Computed values

Calculations on ordered Hf0.2Ti0.8C (I4/m) with DFT (r2SCAN) yield an average DOS within approximately ±0.4 eV of the Fermi level of 0.138 states/eV per atom.
With DFT (r2SCAN), we obtain for Ni substituting for Si in Mg2SiO4 (P-3m1) (on 1 of 6 sublattice sites) a unit-cell edge length a of 5.945 Å, a lattice parameter c of 4.804 Å, a mean distance between the dopant and its 4 nearest neighbours of 1.807 Å and a relative change in volume per atom of 0.787 %.
Calculations on a (010) slab of Ni2V4P3 (~10 Å thick ({10-10} of the parent hexagonal lattice), outermost V replaced by Ta) with DFT-PBEsol yield a work function Φ of 4.06 eV.
Calculations on the (11-20) face of In4AuSb (R-3m) (d_slab = 9.2 Å) with r²SCAN+SOC yield a work function Φ of 4.17 eV.
Calculations on Sb substituting for Ta in Ta4N5 (I4/m) (doped with 6.25% antimony) with hybrid DFT (HSE06) (remark: doubtful: the cell isn't fully relaxed) yield an average DOS within approximately ±0.4 eV of the Fermi level of 0.141 states/eV per atom.
With WC, we obtain for inverse Heusler CoFe2Ge an average DOS within approximately ±0.4 eV of the Fermi level of 0.661 states/eV per atom, a DOS spin polarization near E_F of -4.53 % and a maximum spin magnetic moment on a single atom of 2.574 μ_B.
With HISS, we obtain for the (11-20) face of ordered Cd0.4Hg0.6S0.4Te0.6 (R3m) (d_slab = 6.6 Å) (remark: doubtful: it includes the strain energy of another functional's geometry) a γ_surf of 0.21 J/m².
Calculations on the (110) face of ordered Mg0.8Zn0.2Rh (P4/mmm) (d_slab = 4.3 Å) with hybrid DFT (HSE06) (remark: doubtful: it includes the strain energy of another functional's geometry) yield a γ_surf of 1.68 J/m².
With HSEsol, we obtain for Mn substituting for Sc (site 2 of 2) in Sc4Ba3O9 (R-3m) (on 1 of 12 sublattice sites) a computed maximum gap around the Fermi energy of 2.955 eV, a computed HOMO-LUMO gap of 2.955 eV, a total spin magnetic moment of the cell of 4 μ_B and a maximum spin magnetic moment on a single atom of 3.492 μ_B.
Calculations on AuAgNa2Te2 (P-6m2) with DFT-PBEsol (remark: without LO-TO splitting) yield a top zone-centre optical mode of 168 cm-1.
Calculations on Y substituting for Ba in Ga2PtBa (R-3m) (on 1 of 8 sublattice sites) with r²SCAN+SOC (remark: doubtful: it includes the strain energy of another functional's geometry) yield a substitution energy of 0.19 eV.
With DFT (r2SCAN), we obtain for the (110) face of Au2NiMo (P4mm) (d_slab = 3.9 Å) a work function Φ of 4.79 eV.
Calculations on a neutral Au vacancy (next to 3 Ca, 1 Ga and 5 Mg) in Ca2Mg3Au2Ga (Cm) (48-atom cell, from the pure elements) with TM (remark: doubtful: it includes the strain energy of another functional's geometry) yield an energy of formation of 1.85 eV.
Calculations on the (100) face of Ag2SrSbAs (P4/nmm) (d_slab = 9.2 Å) with DFT (r2SCAN) yield an average nearest-neighbor distance ⟨d_NN⟩ of 2.838 Å, a film thickness (nucleus to nucleus) of 7.554 Å and a shortest nearest-neighbor distance of 2.644 Å.
Calculations on Al substituting for Ga in Ga2Cu9Sc (R-3m) (on 1 of 8 sublattice sites) with hybrid DFT (HSE06) yield a substitution energy of -0.23 eV.
Calculations on YPt3Ni2 (P6/mmm) with DFT (r2SCAN) yield a unit-cell edge length a of 5.265 Å and a lattice parameter c of 4.047 Å.
With r²SCAN+SOC, we obtain for As substituting for Sb (next to 3 Ca, 1 Hf and 2 Zr) in ordered CaHf0.5Zr0.5Sb2 (P2/m) (on 1 of 16 sublattice sites) (remark: doubtful: it includes the strain energy of another functional's geometry) a substitution energy of -0.67 eV.
With DFT (r2SCAN), we obtain for Ga substituting for Sn (site 1 of 3) in Sn3Sb4 (C2/m) (on 1 of 18 sublattice sites) an average DOS within approximately ±0.4 eV of the Fermi level of 0.330 states/eV per atom.
With v2-sregTM, we obtain for Ir substituting for Pt in Ra2ScPtO6 (Fm-3m) (1 in 4) (remark: doubtful: the cells may be in different spin or electronic states, so their differences needn't come from the stated change) an average DOS within approximately ±0.4 eV of the Fermi level of 0.454 states/eV per atom.
With r²SCAN+SOC, we obtain for a neutral vacancy on the La sublattice (10-fold site) in Cu2La2P3 (P-1) (28-atom supercell, referenced to the pure elements) (remark: doubtful: it includes the strain energy of another functional's geometry) an energy of formation of 5.29 eV.
Calculations on Zr4Ti7MnV4 (I4mm) with DFT-PBEsol yield an enthalpy of formation of 0.04 eV/atom.
Calculations on Pt3CoIr4Sr8 (R3m) with DFT-PBEsol yield an enthalpy of formation of -0.33 eV/atom.
With OFR2, we obtain for Pb substituting for Al (site 1 of 2) in D022 Al3Ta (on 1 of 27 sublattice sites) (remark: doubtful: it includes the strain energy of another functional's geometry) a substitution energy of 2.65 eV.
With DFT-PBEsol, we obtain for neutral Ge on the Mn site in post-perovskite MnGeO3 (cell size N_atoms = 30) (remark: not the ground state) a computed maximum gap around the Fermi energy of 1.033 eV and a computed HOMO-LUMO gap of 1.033 eV.
With DFT (r2SCAN), we obtain for Pt substituting for Cu in orthorhombic CuGeO3 (on 1 of 6 sublattice sites) (remark: not the ground state; doubtful: it includes the strain energy of another functional's geometry) a substitution energy of 1.37 eV.
Calculations on La2PoTe (P4/mmm) with WC (remark: doubtful: it includes the strain energy of another functional's geometry) yield an alloy formation enthalpy from the Fm-3m parent compounds LaPo and LaTe of 7.880 meV per atom.
Calculations on a neutral vacancy on the Al sublattice in ordered K0.5Na0.5AlSi (P4mm) (cell size N_atoms = 48) with DFT (LDA) (remark: doubtful) yield a total spin magnetic moment of the cell of 0.000 μ_B and a maximum spin magnetic moment on a single atom of 0.000 μ_B.
With DFT (r2SCAN), we obtain for KCaAs (P4/nmm) a computed minimum direct energy gap of 2.062 eV.
With DFT (r2SCAN), we obtain for the (010) face of ordered Hg0.4Zn0.6S0.8Se0.2 (Cm) (d_slab = 3.9 Å) a γ_surf of 0.30 J/m².
With DFT (r2SCAN), we obtain for the (110) face of Pd2HfSr (P4/mmm) (d_slab = 7.2 Å) a work function Φ of 2.91 eV.
With r²SCAN+rVV10, we obtain for a neutral vacancy on the Tl sublattice in GaTl2LiF6 (P-3m1) (cell size N_atoms = 30) a total spin magnetic moment of the cell of 1 μ_B and a maximum spin magnetic moment on a single atom of 0.330 μ_B.
Calculations on Sb2OS2 (P4/nmm) with rev-vdW-DF2 yield an atomic volume of 20.0 Å^3/atom. Measurements on Sb2OS2 (P-1) find a volume of 21.36 Å³/atom (diffraction).